DFT results

We ran r²SCAN+U on triclinic Ni16TiSi15O48 (space group P1) and found that its shear modulus of elasticity is 58 GPa and its E is 150 GPa.

When the tetragonal LiZnAsO4(101) surface (space group I-4) is calculated with r²SCAN+rVV10 (remark: may be polar), the surface energy σ is 0.9 J/m2.

We ran HSE on triclinic bismuth orthotantalate and found that its theoretical E_g (direct) is 4.20 eV. Measurements on BiTaO4 (P-1) find a band gap of 3.06 eV (powder, UV-vis diffuse reflectance).

When orthorhombic BaSiN2 (space group Cmce) is calculated with r²SCAN (remark: no self-trapped carrier was found), the self-trapping energy of the hole polaron is 0.00 eV.